{"compound": "HfTe", "space_group": "P4/nmm", "method": "rVV10", "volume [Å³/atom]": 26}
{"compound": "Sr3Ti2O6", "space_group": "I4/mmm", "method": "GGA-PBEsol", "volume [Å³/atom]": 14}
{"compound": "Pb6S2SeTe3", "space_group": "C2/m, monoclinic", "method": "GGA-PBEsol", "volume [Å³/atom]": 30}
{"compound": "Ti4Mn4Co4SnGe3", "space_group": "P-43m", "method": "r²SCAN+rVV10", "volume [Å³/atom]": 12}
{"compound": "Zr6AlGaP", "space_group": "P-6, hexagonal", "method": "HSE", "volume [Å³/atom]": 20}
{"compound": "ZrMn2B2", "space_group": "I4/mmm", "method": "r²SCAN", "volume [Å³/atom]": 11}
{"compound": "ordered Cd0.6Zn0.4Se", "space_group": "Cm, monoclinic", "method": "PET-MAD-S 1.6 (machine-learned potential)", "volume [Å³/atom]": 26}
{"compound": "NaO (sodium peroxide)", "space_group": "P6_3/mmc, hexagonal", "method": "HSE", "volume [Å³/atom]": 12, "experiment": "NaO (P-62m): volume = 12.40 Å³/atom (diffraction)"}
{"compound": "ordered BaN3Br0.5Cl0.5", "space_group": "Pm, monoclinic", "method": "r²SCAN", "volume [Å³/atom]": 20}
{"compound": "Ti3SnO8", "space_group": "P2, monoclinic", "method": "r²SCAN", "volume [Å³/atom]": 11}
{"compound": "La4H3FCl8", "space_group": "Imm2, orthorhombic", "method": "r²SCAN+D3(BJ)", "volume [Å³/atom]": 23}
{"compound": "Ag2CuAl2", "space_group": "Fmmm, orthorhombic", "method": "rVV10", "volume [Å³/atom]": 16}
{"compound": "Ni2AuSn", "space_group": "I4/mmm, tetragonal", "method": "GGA-PBEsol", "volume [Å³/atom]": 14}
{"compound": "CoCrAs2", "space_group": "Pmn2_1, orthorhombic", "method": "SevenNet-0 (machine-learned potential)", "volume [Å³/atom]": 15}
{"compound": "ordered Cd0.75Mg0.25S0.5Se0.5", "space_group": "C2/m, monoclinic", "method": "vdW-DF2", "volume [Å³/atom]": 24}
{"compound": "Mo2RuNi", "space_group": "I4/mmm, tetragonal", "method": "GGA-PBEsol", "volume [Å³/atom]": 14}
{"compound": "HfTe2 (hafnium ditelluride)", "space_group": "R-3m, rhombohedral", "method": "r²SCAN+D3(BJ)", "volume [Å³/atom]": 32}
{"compound": "ordered TaMo0.5W0.5SiC3", "space_group": "Cm, monoclinic", "method": "PET-OMAD-S (machine-learned potential)", "volume [Å³/atom]": 12}
{"compound": "LaPtNi4", "space_group": "Cmmm, orthorhombic", "method": "r²SCAN+rVV10", "volume [Å³/atom]": 15}
{"compound": "Zn2GaMg", "space_group": "P-1, triclinic", "method": "PET-OMAD-S (machine-learned potential)", "remark": "doubtful", "volume [Å³/atom]": 16}
{"compound": "Cd2SnPbP3Sb", "space_group": "P1, triclinic", "method": "r²SCAN-L", "volume [Å³/atom]": 29}
{"compound": "CsI2", "space_group": "C2/m", "method": "GGA-PBEsol", "volume [Å³/atom]": 54}
{"compound": "TaTiRu2", "space_group": "P4/mmm, tetragonal", "method": "GGA-PBEsol", "volume [Å³/atom]": 15}
{"compound": "TiCu5", "space_group": "F-43m, cubic", "method": "GGA-PBEsol", "volume [Å³/atom]": 12}